Compound; Symmetry; Case; Functional; Mean atomic volume [Å³ per atom]; experiment
KAlH2F2; Pc; -; r2SCAN+rVV10; 12.1; -
BaZnO₂; Pnma; no spin; r2SCAN; 15.8; BaZnO2 (P3121): volume 16.84 Å³/atom (diffraction)